{"formula": "barium strontium cadmium oxide (BaSrCd4O6)", "sg": "C2/m, no. 12", "xc": "DFT (r2SCAN)", "remark": "doubtful", "harmonic mean of the directional hole effective masses [mₑ]": 1.141}
{"formula": "CeGa intermetallic", "sg": "R-3m, no. 166", "xc": "DFT (LDA)", "mean density of states in a window of roughly ±0.2 eV centred on E_F [states/eV per atom]": 1.372, "Fermi-surface average of v_F [10⁵ m/s]": 3.381}
{"formula": "ordered In0.5Ga0.5Se", "sg": "P4_2/m, no. 84", "xc": "hybrid DFT (HSE06)", "density ρ [g cm⁻³]": 3.667, "average nearest-neighbor distance [Å]": 2.634, "cell length a [Å]": 7.190, "c-axis lattice parameter [Å]": 6.000, "mean distance between the indium site and the 2 closest atoms [Å]": 3.277}
{"formula": "ScMn2Sn2 intermetallic", "sg": "I4/mmm, no. 139", "xc": "MACE-MPA-0 (machine-learned potential)", "remark": "not the ground state", "G_H [GPa]": 19.65, "E_VRH [GPa]": 53.96, "elastic tensor component C11 [GPa]": 76.35, "elastic tensor component C12 [GPa]": 74.10, "elastic tensor component C13 [GPa]": 55.06, "elastic tensor component C33 [GPa]": 119.0}
{"formula": "ZnNi5 intermetallic", "sg": "Cmmm, no. 65", "xc": "DFT (PBEsol)", "volume per atom [Å3/atom]": 11}
{"formula": "WRu", "sg": "Pm-3m", "xc": "DFT (r2SCAN)", "volume per atom [Å3/atom]": 15}
{"formula": "Ti3Co7 intermetallic", "sg": "C2/m, no. 12", "xc": "DFT (LDA)", "mean density of states in a window of roughly ±0.2 eV centred on E_F [states/eV per atom]": 1.151}
{"formula": "YGa2 intermetallic", "sg": "Cmcm, no. 63", "expt.": "YGa2 (P6/mmm): volume = 21.05 Å³/atom (diffraction)", "xc": "DFT (PBEsol)", "volume per atom [Å3/atom]": 21}
{"formula": "ScInTe2", "sg": "P-3m1", "xc": "DFT (r2SCAN)", "ΔH_f [eV atom⁻¹]": -1.0}
{"formula": "Ba4SbAsBr2", "sg": "I-4m2, no. 119", "case": "in the Sr4SbAsBr2 lattice", "xc": "PET-OMat-S (machine-learned potential)", "bulk elastic modulus [GPa]": 43}
{"formula": "Ge3Si4C3", "sg": "R3m, no. 160", "xc": "PET-OMat-S (machine-learned potential)", "volume per atom [Å3/atom]": 15}
{"formula": "Fe3Ir5 intermetallic", "sg": "P2/m, no. 10", "xc": "DFT (PBEsol)", "theoretical energy band gap [eV]": 0.0}
{"formula": "Ba4Pd4Li3CdZn4", "sg": "R3m, no. 160", "xc": "PET-OMat-S (machine-learned potential)", "G_H [GPa]": 12.08, "E_VRH [GPa]": 32.46, "elastic tensor component C11 [GPa]": 65.73, "elastic tensor component C12 [GPa]": 37.21, "elastic tensor component C13 [GPa]": 19.75, "elastic tensor component C33 [GPa]": 42.13}
{"formula": "iridium cobalt lead oxide (IrCoPbO6)", "sg": "P-31m, no. 162", "xc": "AM05", "remark": "doubtful: it includes the strain energy of another functional's geometry", "energy per atom referenced to the P312 atomic arrangement [meV atom⁻¹]": 56.50}
{"formula": "Ti2Co intermetallic", "sg": "I4/mcm, no. 140", "xc": "DFT (PBEsol)", "remark": "doubtful: the cell is unstable against strain in DFT", "elastic tensor component C11 [GPa]": 177.3, "elastic tensor component C12 [GPa]": 198.3, "elastic tensor component C13 [GPa]": 88.12, "elastic tensor component C33 [GPa]": 246.0, "elastic tensor component C44 [GPa]": 28.34}
{"formula": "lutetium titanium tin nitride (Lu3TiSn2N2)", "sg": "P3m1, no. 156", "xc": "hybrid DFT (HSE06)", "theoretical energy band gap [eV]": 0.0}
{"formula": "C14H12Ag2F6N4O4", "sg": "P-1", "xc": "r²SCAN+D3(BJ)", "remark": "doubtful", "harmonic mean of the directional hole effective masses [mₑ]": 2.925}
{"formula": "MnFe3Co intermetallic", "sg": "I4mm, no. 107", "case": "in the MnFe3Pt lattice", "xc": "DFT (r2SCAN)", "total magnetic moment per atom [μ_B/atom]": 2.7}
{"formula": "Cd5HgS3Se3", "sg": "P3m1, no. 156", "xc": "rev-vdW-DF2", "remark": "doubtful: the gap is so narrow that the bands may be inverted", "average electron effective mass [mₑ]": 0.04}
{"formula": "Ba2UZnO6", "sg": "Fm-3m", "case": "+4.5% biaxial strain in the (001) plane, other dimensions held", "xc": "DFT (r2SCAN)", "minimum optical phonon frequency ω_min at the Γ point (imaginary modes negative) [1/cm]": -51.36, "average electronic part of the relative permittivity": 4.378, "directionally averaged long-wavelength refractive index": 2.092}
{"formula": "BaAu2GeS2Se2", "sg": "P2_12_12, no. 18", "case": "in the SrAu2GeS2Se2 lattice", "xc": "M06-2X", "theoretical energy band gap [eV]": 3.9}
{"formula": "strontium titanium niobium oxide (Sr2TiNbO6)", "sg": "I4/m, no. 87", "xc": "r²SCAN+rVV10", "remark": "doubtful: it includes the strain energy of another functional's geometry", "ΔH_f [eV atom⁻¹]": -3.3}
{"formula": "copper indium tin oxide (CuInSn2O6)", "sg": "R3, no. 146", "xc": "DFT (r2SCAN)", "cell length a [Å]": 5.405, "c-axis lattice parameter [Å]": 14.73, "density ρ [g cm⁻³]": 6.839, "average nearest-neighbor distance [Å]": 2.047}
{"formula": "magnesium lead molybdenum oxide (MgPbMo2O8)", "sg": "I-4, no. 82", "xc": "DFT (r2SCAN)", "volume per atom [Å3/atom]": 13}